Computed values

formula  space group  case  functional  remark  result  experiment
hexagonal tungsten trioxide  P6/mmm  -  r²SCAN  -  theoretical density 6.387 g/cc; avg. NN distance r_NN 1.906 Å; lattice parameter c 3.808 Å  a = 7.298, c = 3.899 Å (diffraction); WO3 (P21/c): density 7.16 g/cm³
delta-tungsten mononitride  -  -  rev-vdW-DF2  -  lowest zone-center optical phonon frequency (negative if imaginary) 469.2 cm-1  -
orthorhombic PbTiCSn  Pmm2  -  LDA  -  mean atomic volume 20.9 A^3/atom  -
orthorhombic Cd2MgSSe2  Imm2  -  GGA-PBE  -  E_form -0.87 eV atom⁻¹  -
wurtzite GaP  P63mc  -  r2SCAN+D3(BJ)-ATM  -  mean atomic volume 20.0 A^3/atom  GaP (F-43m): volume 20.24 Å³/atom (diffraction)
rocksalt scandium monoselenide  -  uniaxial [111] strain of +1.6%  WC  -  mean atomic volume 20.1 A^3/atom  unstrained ScSe (Fm-3m): volume 20.09 Å³/atom (diffraction)
In6N3P2As  P3m1  -  MACE-MPA-0 (machine-learned potential)  -  bulk modulus B_0 75 GPa  -
monoclinic CdMg2O3  C2/m  ε_biax = +1.5% in the (100) plane, all other strains zero  GGA-PBEsol  -  harmonic mean of the directional hole effective masses 1.808 m0; E_strained − E_unstrained 4.652 meV atom⁻¹; average in-plane stress (σ_xx + σ_yy)/2 (tensile > 0) 4.809 GPa  -
trigonal MoCrN2  P-3m1  -1.5% (0001) biaxial strain  r2SCAN+SOC  doubtful  average DOS within approximately ±0.2 eV of the Fermi level 0.625 states/eV per atom; average Fermi velocity 4.761 10⁵ m/s  -
orthorhombic Sn2GePb  Pmm2  -  GGA-PBEsol  -  maximum distance from Sn to its first-shell neighbors 2.875 Å  -
cubic Sn (tin)  Fd-3m  under 8 GPa pressure  GGA-PBEsol  doubtful: the gap is so narrow that the bands may be crossed or inverted  computed min. direct gap 0.114 eV  Sn (α (gray tin), Fd-3m) at ambient pressure: band gap 0.0 eV (zero-gap)
tetragonal NiLa2SiS6  P4/mmm  under 10 GPa pressure  GGA-PBEsol  -  average DOS within approximately ±0.2 eV of the Fermi level 0.291 states/eV per atom  -
hexagonal BiIn2  P6_3/mmc  -  GGA-PBEsol  doubtful  average DOS within approximately ±0.2 eV of the Fermi level 0.398 states/eV per atom  -
chalcopyrite lithium aluminum telluride  -  -  GGA-PBE  -  computed band gap E_g 2.46 eV  -
orthorhombic NbHf2ScO8  Cmm2  -  MACE-MPA-0 (machine-learned potential)  -  lowest zone-center optical phonon frequency (negative if imaginary) 61.16 cm-1  -
tetragonal Ga2Ag2Ce  I4/mmm  -  LDA  -  largest on-site spin moment 0.589 μB  -
SnPbSi6  P-42m  -  GFN1-xTB (tight binding)  -  mean atomic volume 25.2 A^3/atom  -
LuYbAl2O6  P-3m1  -  MACE-MPA-0 (machine-learned potential)  -  E_form -3.18 eV atom⁻¹  -
monoclinic V3Al3N8  Pm  -  GGA-PBEsol  -  shortest V–neighbor distance in the first coordination shell 1.714 Å; maximum distance from V to its first-shell neighbors 2.121 Å  -
Sc2InPAs2  P-6m2  on the lattice of Sc2GaPAs2  GGA-PBEsol  -  avg. NN distance r_NN 2.528 Å; avg. NN distance at the In site (3 neighbors) 2.477 Å  -
orthorhombic WHfO5  Pmn2_1  -  GGA-PBE  -  computed min. direct gap 1.131 eV  -
monoclinic ordered SnS1.5Se0.5  Cm  -  r2SCAN+rVV10  -  harmonic mean of the directional hole effective masses 0.806 m0  -
tetragonal NiIrSr2O6  I4/m  under 12 GPa pressure  GGA-PBE  -  volumetric change -7.045 %  -
rhombohedral Sb2MnFeO6  R3  -  GGA-PBEsol  -  mean atomic volume 12.0 A^3/atom  -
rhombohedral Ga7Cs  R-3m  -  GGA-PBEsol  -  mean atomic volume 23.0 A^3/atom  volume 22.97 Å³/atom (diffraction)
Ca3Hf3Si2C2  P-4m2  -  r²SCAN  -  E_form -0.27 eV atom⁻¹  -
orthorhombic AlTlMg2Cl8  Cmmm  under 0.5 GPa pressure  GGA-PBEsol  -  maximum distance from Cl to its first-shell neighbors 2.502 Å; volumetric change -7.649 %  -
tetragonal MnNa2F4  I4/mmm  -  PET-OMat-S (machine-learned potential)  -  mean atomic volume 15.1 A^3/atom  -
InBr (indium(I) bromide)  -  2D sheet  LDA  -  valence band maximum below the vacuum level 5.33 eV  -
zincblende silicon carbide  -  uniaxial [110] strain of +0.75%  PW91  -  harmonic mean of the directional hole effective masses 0.499 m0  unstrained SiC (3C, F-43m): hole mass 0.45 m_e
trigonal Zn2CdS3  P3m1  uniaxial strain ∥ [11-20]: +3%, transverse dimensions constant  Stillinger-Weber (force field)  -  E_strained − E_unstrained 8.256 meV atom⁻¹; uniaxial stress (tension positive) 4.087 GPa  -
orthorhombic ordered BaFe2S1.5Se1.5  Amm2  under +3% shear between [010] and [001]  WC  doubtful  average DOS within approximately ±0.4 eV of the Fermi level 0.706 states/eV per atom; E_strained − E_unstrained 1.425 meV atom⁻¹; shear stress τ 0.737 GPa  -